Crystal; Space group; System; experiment; Theory; Remark; Result
InGa7Se6S2; No. 156; -; -; HSE06+D3(BJ); -; theoretical minimum direct band gap 1.810 eV
CaBeF4; No. 88; [110], [001] shear strain component = +1.8%; -; hybrid DFT (HSE06); -; "theoretical minimum direct band gap 10.36 eV; energy difference ΔE with respect to the unstrained lattice 0.465 meV/atom; shearing stress (τ) 0.753 GPa"
NbRu2Al; Fm-3m; +1.5% biaxial strain in the (001) plane, other dimensions held; -; hybrid DFT (HSE06); doubtful; theoretical minimum direct band gap 0.602 eV
Ta2Nb2AsN3; Pmm2; -; -; hybrid DFT (HSE06); -; theoretical minimum direct band gap 0.783 eV
ZrGeO4; I41/amd; -1% biaxial strain in the (001) plane; -; hybrid DFT (HSE06); -; theoretical minimum direct band gap 6.335 eV
Cu2ZnPbS4; No. 121; -; -; hybrid DFT (HSE06); doubtful; theoretical minimum direct band gap 0.289 eV
Cs2PdF6; P-3m1; at 10 GPa; -; r2SCANh; -; theoretical minimum direct band gap 3.903 eV
Sc2S2Se; No. 71; uniaxially strained by -1% along [001]; -; M06; -; theoretical minimum direct band gap 3.208 eV
CaMg5P4; No. 164; -; -; DFT (PBEsol); -; theoretical minimum direct band gap 1.944 eV
ZnO; No. 136; uniaxially strained by +1.6% along [001]; unstrained ZnO (hexagonal, P63mc): band gap = 3.3 eV; hybrid DFT (HSE06); -; theoretical minimum direct band gap 2.383 eV
wurtzite MgSe; -; biaxially strained by -1.2% in the (10-10) plane; unstrained MgSe (zinc blende, F-43m): band gap = 4.05 eV (300 K); evGW0@PBEsol; -; theoretical minimum direct band gap 4.277 eV
CdHg2ZnS4; No. 156; -; -; DFT (PBEsol); -; theoretical minimum direct band gap 0.168 eV
Ga2S2Se; I41md; -; -; sX-LDA; -; theoretical minimum direct band gap 3.026 eV
CdZn4Se4Te; No. 160; biaxially strained by +1.6% in the (11-20) plane; -; hybrid DFT (HSE06); -; "theoretical minimum direct band gap 0.473 eV; energy difference ΔE with respect to the unstrained lattice 4.216 meV/atom; average of the two in-plane principal stresses (tension taken as positive) 1.655 GPa"
chalcopyrite MgSiN2; -; P = 5 GPa; MgSiN2 (Pna21): smallest direct gap = 6.35 eV (film, optical transmittance); evGW0@PBEsol; -; theoretical minimum direct band gap 5.139 eV
Rb2KTlBr4; P2/m; -; -; hybrid DFT (HSE06); -; theoretical minimum direct band gap 4.677 eV